First-principles data

marcasite-type CrSb2 | rev-vdW-DF2 | Cr spin moment 2.56 μB [expt.: ordered moment = 1.9 μB (orthorhombic marcasite, for Cr, neutron diffraction)]